## CuMnSn2Te5 (Cmc21)
r²SCAN+rVV10 results
nearest neighbours (Cu–Te): 2.52 Å
nearest neighbours (Mn–Te): 2.74 Å
nearest neighbours (Sn–Te): 2.93 Å

## TiNbTe4 (C2/m)
r²SCAN+rVV10 results
volume: 27.2 Å³ per atom

## GdPaRu2 (P4/mmm)
r2SCAN meta-GGA results
site moments (Gd): 7.15 μB
site moments (Pa): 0.07 μB
site moments (Ru): -0.24 μB

## Sc2Ni4ZnGa3 (P-4m2)
r2SCAN meta-GGA results
quadrupole coupling size (Zn): 13.2 MHz
highest NQR line (Zn): 3.95 MHz

## NbSe2S (P21/m)
HSE06 hybrid DFT results
computed band gap: 0.00 eV

## Mn2B3 (Cmcm)
r2SCAN meta-GGA results
nearest neighbours (B–B): 1.74 Å
nearest neighbours (Mn–B): 2.16 Å

## K6PbBr8 (R-3)
r²SCAN+rVV10 results
mean Bader basin volume (K): 21.7 Å³
mean Bader basin volume (Pb): 24.6 Å³
mean Bader basin volume (Br): 42.5 Å³

## Nb2MoO6 (P2/c)
r²SCAN+U results
elastic constant (C44): 86.7 GPa
elastic constant (C55): 109 GPa
elastic constant (C66): 107 GPa
elastic constant (C15): 1.3 GPa
elastic constant (C25): -18.8 GPa
elastic constant (C35): 17.0 GPa

## ordered ZnTe0.25Se0.75 (R3m)
r²SCAN+rVV10 results
mean Bader charge (Zn): 0.77 e
mean Bader charge (Te): -0.59 e
mean Bader charge (Se): -0.83 e

## ordered AgIn0.5Al0.5 (P4/mmm)
r2SCAN meta-GGA results
resistivity times mean free path along worst axis: 12.5 ×10⁻¹⁶ Ω m²

## TiMnIrAl (I-4m2)
r2SCAN meta-GGA results
energy of formation: -0.74 eV per atom

## SrScBi2 (R-3m)
r²SCAN+rVV10 results
absorption of a small sphere in water (400 to 700 nm): 18 μm²/μm³
absorption of a small sphere in water (700 to 1350 nm): 9.6 μm²/μm³

## C11H8Br2 (P-1)
r²SCAN+rVV10 results
volume: 11.2 Å³ per atom
experimental value: volume = 11.50 Å³/atom (93 K, diffraction)

## SrYPd2In4 (Amm2)
r2SCAN meta-GGA results
states at the Fermi level per eV per atom of its element (Sr 4d): 0.41
states at the Fermi level per eV per atom of its element (Y 4d): 0.85
states at the Fermi level per eV per atom of its element (Pd 4d): 0.15
states at the Fermi level per eV per atom of its element (In 5s): 0.067
states at the Fermi level per eV per atom of its element (In 5p): 0.44

## ordered Ta0.5Nb0.5O2 (I41md)
r2SCAN meta-GGA results
electron mass (in the ab plane): 1.3 m_e
electron mass (along c): 2.2 m_e

## Sc5GeBi2 (Pnma)
r2SCAN meta-GGA results
states at Fermi level with spin-orbit coupling: 0.70 per eV per atom